[r²SCAN+SOC] TaMoN2 (space group P6_3/mmc, hexagonal): theoretical band gap = 0.0 eV
[DFT (LDA)] CaZn5 (space group P6/mmm): theoretical band gap = 0.0 eV
[DFT (r2SCAN)] B1 LaTe, under biaxial strain of -4.5% in the (111) plane, other dimensions fixed: theoretical band gap = 0.0 eV; vs experimental value: unstrained LaTe (NaCl type, Fm-3m): band gap 0 eV (a metal, no gap)
[MS2] ceria (CeO2) (space group Fm-3m, cubic), at p = 2 GPa: theoretical band gap = 2.2 eV; vs experimental value: CeO2 (Fm-3m) at ambient pressure: band gap 3.2 eV (approximate value)
[HSE06@PBE] Cd2MgS3 (space group I-4m2, tetragonal): theoretical band gap = 2.7 eV
[GW (G0W0@PBE)] Si, at p = 8 GPa: theoretical band gap = 0.9 eV; vs experimental value: Si (adamantine, Fd-3m) at ambient pressure: band gap 1.12 eV (300 K)
[PBE0@PBE] SrAlSiH (space group P3m1), -0.75% biaxial strain in the (0001) plane: theoretical band gap = 1.7 eV; vs experimental value: unstrained SrAlSiH (P3m1): band gap 0.63 eV (powder, optical absorption)
[HSEsol] Cs2SnBr4Cl2 (space group I4/mmm, tetragonal): theoretical band gap = 2.6 eV
[PBE0] B2NP (space group P3m1, trigonal), (0001) in-plane biaxial strain of +0.75%: theoretical band gap = 2.0 eV
[DFT-PBEsol] Sc3AlN4 (space group I4/mmm, tetragonal), (001) in-plane biaxial strain of +1%: theoretical band gap = 0.3 eV
[GW (G0W0@PBE)] cubic SrF2: theoretical band gap = 10.2 eV
[PW91] ZrSiC2 (space group P3m1, trigonal), under uniaxial strain of +1.2% in the [11-20] direction: theoretical band gap = 1.0 eV